Simulation summary

* VNb2Ti2N5 (#160), +0.5% (0001) biaxial strain: DFT (LDA) V/N 9 A^3/atom
* wurtzite BeTe: GFN1-xTB (tight binding) isotropic shear modulus μ (Hill approximation) 59.07 GPa, Young's modulus E in the Hill approximation 144.9 GPa, C11 172.7 GPa, C12 53.39 GPa, C13 35.19 GPa, C33 201.5 GPa
* 3C-SiC (#216), uniaxial strain ε = +0.75% along [110]: hybrid DFT (HSE06) theoretical bandgap energy 2.3 eV; vs measured: unstrained SiC (3C, F-43m): band gap 2.42 eV (indirect, cryogenic temperature)
* ZrSi2N4 (Pm), -3.6% uniaxial strain along [010]: DFT (r2SCAN) (remark: doubtful) directionally averaged hole effective mass (harmonic mean) 1.310 m0
* CuK4As2 (#166): PET-OMat-S (machine-learned potential) V/N 36 A^3/atom
* Pd2LiSb (#225): DFT (PBE) C44 52.85 GPa, Poisson's ratio (Voigt–Reuss–Hill average) 0.376
* InScN2 (#166), +1.5% (0001) biaxial strain: PET-OMat-S+D3(BJ) (machine-learned potential) lowest optical-branch frequency at the BZ center (negative for an imaginary mode) 141.2 cm⁻¹
* AlInAsSb (#156): hybrid DFT (HSE06) theoretical bandgap energy 0.5 eV
* Ga2CdS4 (#227), uniaxial strain ε = +2.4% along [001]: DFT (r2SCAN) (remark: doubtful) directionally averaged hole effective mass (harmonic mean) 0.704 m0; vs measured: unstrained Ga2CdS4 (I-4): hole mass 0.59 m_e (single crystal, 10 K, analysis of measured exciton spectra)
* GeSi3 (#160), +4.5% (0001) biaxial strain: Tersoff (force field) V/N 22 A^3/atom
* Hf2TiMoSi4 (Pm), +2% biaxial strain in the (001) plane: SevenNet-l3i5 (machine-learned potential) strain energy 7.811 meV atom⁻¹, mean in-plane normal stress in the tension-positive convention 3.885 GPa
* ZnCdMg2O4 (#156), shear strain of +4.5% between the [1-100] and [0001] directions: MACE-MPA-0 (machine-learned potential) strain energy 2.508 meV atom⁻¹, shear stress 1.363 GPa
* Pd2TeSeS2, sheet: DFT (PBEsol) (remark: doubtful) ionisation energy 5.3 eV
* spinel Ga2CdO4, -0.5% (001) biaxial strain: GFN1-xTB (tight binding) strain energy 0.149 meV atom⁻¹, mean in-plane normal stress in the tension-positive convention -0.394 GPa
* In12CuAg2Au (#25), +1.6% (100) biaxial strain: DFT (r2SCAN) DOS within ~0.4 eV of E_F 0.338 states/eV per atom, mean in-plane normal stress in the tension-positive convention 1.084 GPa
* MgGeN2 (#160), -0.8% (0001) biaxial strain: DFT (r2SCAN) (remark: without LO-TO splitting) top zone-centre optical mode 845 cm⁻¹